Calculated properties

In3PO4 (#173) by r²SCAN -> calculated band gap Eg 0.9 eV
Sr2Ru2O7 (#227) by r²SCAN -> calculated band gap Eg 0.0 eV
AgAlTe2 (Pmn21) by r2SCAN+rVV10 -> calculated band gap Eg 0.3 eV [experiment: AgAlTe2 (I-42d): band gap = 2.27 eV (300 K, room-temperature measurement quoted from Tell et al.)]
Zn2OS (I-42d) by r²SCAN -> calculated band gap Eg 1.7 eV [experiment: ZnO0.5S0.5 (alloy): band gap = 2.6 eV (films by pulsed laser deposition and ALD)]
InNbS2 (#187) by r²SCAN -> calculated band gap Eg 0.0 eV
Ag3Ni2O4 (P63/mmc) by r²SCAN -> calculated band gap Eg 0.0 eV
YbNi2Ge2 (#139) by r²SCAN -> calculated band gap Eg 0.0 eV [experiment: band gap = 0 eV (a metal, no gap)]
layered double perovskite Cs4CdSb2Cl12 by r2SCAN+rVV10 -> calculated band gap Eg 2.7 eV
BaPt(SO4)2 (C2/m) by r²SCAN -> calculated band gap Eg 2.3 eV
PtS2 (#227) by r²SCAN -> calculated band gap Eg 1.5 eV [experiment: PtS2 (P-3m1): band gap = 0.7 eV (powder, quoted from Hulliger)]
ordered Cd0.25Zn0.75O (#156) by r²SCAN -> calculated band gap Eg 0.6 eV [experiment: Cd0.25Zn0.75O (alloy, P63mc): band gap = 2.46 eV (film, near-band-edge luminescence)]
β-Li2TiO3 by r²SCAN -> calculated band gap Eg 3.6 eV
CaSnN2 (#166) by r²SCAN -> calculated band gap Eg 2.2 eV [experiment: band gap = 2.3 eV (UV-vis diffuse reflectance)]
ordered Hg0.5Zn0.5Se (#122) by r2SCAN+rVV10 -> calculated band gap Eg 0.4 eV
TaMoO4 (#109) by r2SCAN+U -> calculated band gap Eg 0.6 eV
Ca2PtO4 (Pbam) by r²SCAN -> calculated band gap Eg 1.4 eV
namansilite (NaMnSi2O6) by r2SCAN+U -> calculated band gap Eg 1.3 eV
defect chalcopyrite CdGa2Se4 by r2SCAN+rVV10 -> calculated band gap Eg 2.0 eV [experiment: band gap = 2.43 eV (defect chalcopyrite, 298 K)]
Y(SeO4)F (C2/m) by r²SCAN -> calculated band gap Eg 5.1 eV
Ag2S (#18) by r2SCAN+rVV10 -> calculated band gap Eg 0.4 eV [experiment: Ag2S (α, acanthite, P21/c): band gap = 0.9 eV (300 K, direct)]
PdRuF6 (R-3) by r²SCAN -> calculated band gap Eg 0.5 eV
Mg2HgS3 (Fdd2) by r²SCAN -> calculated band gap Eg 2.2 eV
double perovskite Ca2FeReO6 by r2SCAN+U -> calculated band gap Eg 0.1 eV [experiment: band gap = 0.05 eV (monoclinic double perovskite, approximate, below 150 K, photoelectron spectroscopy)]
A-site-ordered perovskite GdCu3Fe4O12 by r2SCAN+U -> calculated band gap Eg 1.0 eV
MgZrO3 (R-3) by r²SCAN -> calculated band gap Eg 5.1 eV
rhombohedral AgBiSe2 (R-3m) by r²SCAN -> calculated band gap Eg 0.5 eV [experiment: AgBiSe2 (P-3m1): band gap = 0.6 eV (at an unstated temperature)]
pyrochlore AgSbO3 by r²SCAN -> calculated band gap Eg 0.9 eV [experiment: band gap = 2.3 eV (powder, spectroscopic ellipsometry)]
Na2S2O3 (#14) by r²SCAN -> calculated band gap Eg 4.8 eV
NbVO4 (C2/m) by r2SCAN+U -> calculated band gap Eg 1.5 eV
AgCu2TaS4 (#111) by r²SCAN -> calculated band gap Eg 2.0 eV
RhSbO4 (I41md) by r²SCAN -> calculated band gap Eg 0.7 eV
double perovskite Sr2MgWO6 (#87) by r²SCAN -> calculated band gap Eg 3.5 eV [experiment: optical gap = 3.6 eV (at room temperature, from the onset of optical absorption)]